Calculated properties

formula & symmetry & system & experimental value & theory & remark & magnetic moment [μB per atom] \\
\hline
CrCsSb$_2$S$_7$ & C2 & - & - & r2SCAN & - & 0.27 \\
L12 Co$_3$Al & - & - & - & HSE06 & - & 1.13 \\
Mn$_2$CP$_2$O$_2$ & C2/m & - & - & mTASK & - & 0.00 \\
Al$_3$CrZn$_2$O$_8$ & R-3m & - & - & HSE06 & - & 0.21 \\
RuCs$_2$Cl$_5$Br & I4mm & +1.5% axial strain in the [100] direction & - & HSE06 & - & 0.22 \\
CsRb3Gd4O8 & R-3m & - & - & HSE12 & - & 1.75 \\
CuRuCa$_2$O$_6$ & R3 & same cell size and shape as Ca$_2$RuAgO$_6$ & - & HSE06 & doubtful & 0.10 \\
VAg4 & C2/m & - & - & BLYP & - & 0.00 \\
Ni$_3$Fe$_2$Ge & P-3m1 & - & - & PBEsol & doubtful: the cells may differ in a second way, such as a distortion that only some of them made, so their differences needn't come from the stated change & 0.98 \\
AlCr$_4$CuSe$_8$ & F-43m & - & - & HSE06 & - & 0.86 \\
Fe5Zn2Si & Cmmm & - & - & r2SCAN & not the ground state & 1.23 \\
Ni$_2$Pt$_5$Co$_2$Pd & P2/m & -1% axial strain in the [100] direction & - & PBEsol & - & 0.70 \\
Ba2MnZn2As2O2 & I4/mmm & spins alternating (001) planes & - & r2SCAN & - & 0.00 \\
Al$_4$NiCoAg$_2$ & P4mm & - & - & PBEsol+SOC & - & 0.06 \\
C$_{10}$H$_{24}$Cu$_2$N$_4$O$_8$ & P-1 & at p = 2 GPa & - & HSE12s & not the ground state & 0.04 \\
GaNi$_3$Co$_4$ & I4/mmm & - & - & LDA & - & 0.86 \\
CoFe & Cmme & +3.38% shear strain between [010] and [100] & unstrained Fe0.5Co0.5 (Pm-3m): saturation moment per atom = 2.42 μB (magnetization) & r2SCAN & - & 2.27 \\
HoPo & I4/mmm & (001) biaxial strain, ε$_∥$ = +3%, ε$_⊥$ = 0 & - & MS-PBEl & - & 0.00 \\
Co$_6$Rh$_3$IrRu$_4$ & Pm & - & - & PBEsol & - & 0.78 \\
MnNaKCl$_6$ & C2 & UUD spin structure & - & PBEsol & - & 0.11 \\
Ni$_4$PdCo$_2$Pt & Pmmm & - & - & MS-PBEl & doubtful: the cells may be in different spin or electronic states, so their differences needn't come from the stated change & 0.96 \\
ZnNi$_6$Mn & P-6m2 & -2.4% axial strain in the [1-100] direction & - & r2SCAN & - & 0.88 \\
VMoTe$_4$ & P-3m1 & (0001) biaxial strain, ε$_∥$ = +2%, ε$_⊥$ = 0 & - & r2SCAN+rVV10 & - & 0.17 \\
SnCo$_2$Ti & P4/mmm & +0.5% (001) biaxial strain & unstrained SnCo2Ti (L2_1, Fm-3m): saturation moment per atom = 0.482 μB & r2SCAN & - & 0.51 \\